DFT results

CuHg2AlTe4 (I-4); hybrid DFT (HSE06); calculated Eg^dir: 1.02 eV
ScMgAl2 (P4/mmm); DFT (r2SCAN); ΔHf: -0.36 eV/atom
Ni15ZnGe4 (P4/mmm); DFT (r2SCAN) (remark: the magnetic order is undecided); magnetic moment per atom: 0.13 μB/atom
Ag2MgSiSeS3 (Cm); DFT (r2SCAN); V/N: 22.5 Å³/atom
ordered LiTe0.5S1.5 (P2_1/c); DD-RSH-CAM with spin-orbit coupling; calculated band gap Eg: 1.83 eV [measured: optical gap 1.95 eV (at an unstated temperature, from the optical absorption spectrum)]
Hf4BN2 (Cmcm); DFT (r2SCAN); elongation of the equilibrium morphology: 1.02; flatness of the minimum-surface-energy crystal shape: 1.02; fractional area of the dominant set of symmetry-equivalent faces on the Wulff polyhedron: 37 %; weighted surface energy γ̄ (Wulff shape): 2.191 J/m^2; formation energy of a 5-nanometer particle: -1.093 eV/atom; sphericity of the Wulff shape: 0.93
Y3Pt2Ga9 (Immm); r²SCAN+rVV10; theoretical density: 8.44 g/cm³; decomposition energy (negative if stable): 8 meV per atom; cohesive energy of the solid: 4.53 eV/atom; DOS at EF: 0.28 per eV per atom
Bi2FeAlO6 (Pc); DFT (r2SCAN); magnetic moment per atom: 0.00 μB/atom
PdTe (P42/m), face: (0 0 1); a learned potential, on slabs that it relaxed and DFT didn't; area-weighted surface energy of the Wulff shape (MLIP-relaxed slabs, no DFT relaxation): 0.76 J/m^2; Wulff area fraction of the main facet family from slabs relaxed with a machine-learning potential but not with DFT: 28 %; flatness of the Wulff polyhedron based on surface slabs relaxed only with a machine-learned force field: 1.01; equilibrium crystal shape (ECS) elongation from MLFF-relaxed slabs without DFT relaxation: 1; sphericity of the equilibrium crystal shape from slabs relaxed with a machine-learning potential rather than DFT: 0.97; {001} contribution to the surface area of the equilibrium crystal shape (ECS), from slabs optimized with an ML potential rather than DFT: 9 %
SnGe2O6 (100) (C2/c); DFT (r2SCAN); surface energy: 0.86 J/m^2
ordered Mg0.2Zn0.8Te (P3m1); hybrid DFT (HSE06); calculated Eg^dir: 2.29 eV
Pb2HgO2F2 (C2/m); HSE06+D3; ΔHf: -1.37 eV/atom
Ca2Rh3P3 (Immm), (001) surface; BEEF-vdW, on RPBE's structures; BEEF-vdW-computed energy of adsorption for CO: -1.13 eV
Ba3La8AuF32 (P1); PBE0; theoretical density: 5.99 g/cm³; decomposition energy (negative if stable): 54 meV per atom
chromatite (calcium chromate(VI)); r²SCAN+rVV10; magnetic moment per atom: 0.00 μB/atom
SrAg2SnS4 (I222); DFT (r2SCAN); clamped-ion permittivity ε∞ computed with the r2SCAN functional: 6.43
Ru2TaGe (112) (I4/mmm); r²SCAN+rVV10; E_vac − EF: 4.53 eV
Mg7TcBe8Si16P32 (P1); DFT (r2SCAN); magnetic moment per atom: 0.00 μB/atom
Ag2HgGeSe2S2 (100) (C2); r²SCAN+rVV10; ionization potential (IP): 5.29 eV
TiTaCu2 (P4/nmm); DFT (r2SCAN); theoretical density: 10.14 g/cm³; decomposition energy (negative if stable): 91 meV per atom; cohesive energy of the solid: 5.12 eV/atom; DOS at EF: 0.72 per eV per atom
NbSiSb (P4/nmm); DFT-PBEsol; V/N: 17.9 Å³/atom
Ga8Si7CO28 (P1); DFT (r2SCAN); magnetic moment per atom: 0.00 μB/atom
ZnMoN2 (P6_3mc), interstitial nickel; DFT (r2SCAN); binding energy of an extra nickel atom to the host lattice: -2.98 eV; ΔV on adding one Ni atom: 7.9 Å^3; Ni-induced change in net cell magnetic moment (one atom added): 0.00 μ_B
W2Mo (I4/mmm); DFT (r2SCAN); V/N: 15.9 Å³/atom